Task: estimate the r2SCAN result for NiAgCuAl [Pmmm] (+2% biaxial strain in the (001) plane).
Answer: density of states N(E) averaged over approximately E_F ± 0.2 eV 0.411 states/eV per atom, Fermi-surface average of v_F 6.125 10⁵ m/s and average in-plane stress (tensile positive) 3.746 GPa

Q: What does MS-PBEl give for SrBi₂O₆ [#162] (under 5 GPa)?
A: The average volume per atom is 15.7 Å3/atom.
Measurements on SrBi2O6 (P-31m) at ambient pressure find a volume of 15.77 Å³/atom (diffraction).

Q: What does r2SCAN give for BaCuSi2 [Cmcm]?
A: The ΔH_f is -0.28 eV per atom.

Task: estimate the AM05 result for MgCd₂Zn₂O₅ [#8].
Answer: m_e* 0.13 m_e

Q: What does BEEF-vdW give for IrCo₂Ni₂ [#85]?
A: The computed band-gap energy is 0.00 eV.

Task: estimate the PBEsol result for Ba₂TiSnO₆ [#123] (sheared by +1.8% between the [001] and [110] axes).
Answer: energy difference ΔE with respect to the unstrained lattice 1.464 meV/atom and tangential stress 1.957 GPa

Q: What does r2SCAN give for Zn₄InPbSi₂As₈ [#38] (+2% strain applied along the [010] axis)?
A: The longest In bond length in the first coordination shell is 2.656 angstrom and the mean strain normal to the load axis is -0.609 %.

Task: estimate the HSEsol result for KNaSr₂Cl₆ [#146] (+2.25% [112̄0] uniaxial strain, lateral dimensions fixed).
Answer: computed band-gap energy 6.44 eV

Task: estimate the PBEsol result for SrAuIn [#62] (+0.75% isotropic strain within the (001) plane).
Answer: average volume per atom 25.6 Å3/atom

Q: What does HSE06 give for BeHg₃S₄ [#215] (under 2 GPa)?
A: The computed band-gap energy is 1.44 eV.

Task: estimate the rMS-RPBEl result for Au2TiF6 [P-31m] (remark: doubtful).
Answer: hole effective mass m_h* harmonically averaged over directions 3.168 m_e

Q: What does HSE06 give for CoNi4 [I4/m] (+4.5% shear strain between [110] and [001])?
A: The density of states N(E) averaged over approximately E_F ± 0.2 eV is 0.279 states/eV per atom, the spin polarization near E_F is -31.29 % and the largest on-site spin moment is 2.139 μB.

Task: estimate the rev-vdW-DF2 result for Ba₄Zn₆TlInSn₈ [#121] (remark: doubtful: it includes the strain energy of another functional's geometry).
Answer: ΔH_f -0.37 eV per atom

Task: estimate the PET-OMat-S (machine-learned potential) result for Mn₂FeGa₃ [#123].
Answer: average volume per atom 13.2 Å3/atom

Q: What does LDA give for C₂P₄O₄Se₃ [#15] (remark: doubtful)?
A: The hole effective mass m_h* harmonically averaged over directions is 0.969 m_e.

Task: estimate the PBEsol result for RuNi₂Al₃ [#164] (+0.75% isotropic strain within the (112̄0) plane).
Answer: density of states N(E) averaged over approximately E_F ± 0.2 eV 0.514 states/eV per atom, energy difference ΔE with respect to the unstrained lattice 1.446 meV/atom and average in-plane stress (tensile positive) 2.447 GPa

Task: estimate the LDA (VWN) result for Ti₆NiBi₂ [#189].
Answer: density of states N(E) averaged over approximately E_F ± 0.2 eV 0.943 states/eV per atom

Task: estimate the HSE06 result for Sr₃ZnO₄ [#38] (fixed Ba₃ZnO₄ cell).
Answer: computed minimum direct band gap 2.996 eV and median photon energy hν for optical transitions 8.827 eV

Task: estimate the MACE-MPA-0 (machine-learned potential) result for KLi₂Ag₃O₆ [#12].
Answer: lowest q = 0 optical phonon frequency ν_opt (minus sign if imaginary) -44.99 cm^-1

Task: estimate the PBEsol result for Nb2Rh2GaBi [I-42d].
Answer: ΔH_f -0.34 eV per atom

Q: What does PBEsol give for CoNi3Cu4 [P4mm]?
A: The average volume per atom is 10.9 Å3/atom.

Task: estimate the TASK result for ordered GeTe₀.₅S₁.₅ [#5] (-1% strain applied along the [010] axis).
Answer: computed band-gap energy 2.44 eV

Task: estimate the PET-OMat-S (machine-learned potential) result for L10 VPt.
Answer: ΔH_f -0.56 eV per atom

Q: What does MACE-MPA-0 (machine-learned potential) give for RbYbSe₂ [#166] (+1% isotropic strain within the (0001) plane) (remark: doubtful: it relaxed to a cell whose proportions differ from the given one's by over 8%)?
A: The energy difference ΔE with respect to the unstrained lattice is 0.753 meV/atom and the average in-plane stress (tensile positive) is 0.367 GPa.

Q: What does GW (G0W0 from r2SCAN) give for MgCdSeTe [#160] (+2% isotropic strain within the (101̄0) plane)?
A: The computed minimum direct band gap is 1.937 eV.

Q: What does r2SCAN give for Mg4La2PtAg [Amm2]?
A: The bulk modulus is 55 GPa.

Task: estimate the MACE-MPA-0 (machine-learned potential) result for Cu₂ZnSiS₂Se₂ [#42] (remark: without LO-TO splitting).
Answer: highest-frequency Γ mode without LO–TO splitting 421 cm^-1

Q: What does mBEEF give for CuZrF₆ [#148]?
A: The magnetic moment per atom is 0.12 μ_B/atom.

Task: estimate the PBEsol result for ScGaInYN₄ [#6].
Answer: average volume per atom 14.6 Å3/atom

Q: What does WC give for Ag2ZnGeSe3Te [Ama2]?
A: The density of states N(E) averaged over approximately E_F ± 0.4 eV is 0.382 states/eV per atom.

Task: estimate the PET-MAD-S 1.6 (machine-learned potential) result for SrGeF [#166].
Answer: lowest q = 0 optical phonon frequency ν_opt (minus sign if imaginary) 89.61 cm^-1

Q: What does PBEsol give for CrO [#131] (-1.6% isotropic strain within the (001) plane) (remark: doubtful)?
A: The hole effective mass m_h* harmonically averaged over directions is 6.409 m_e.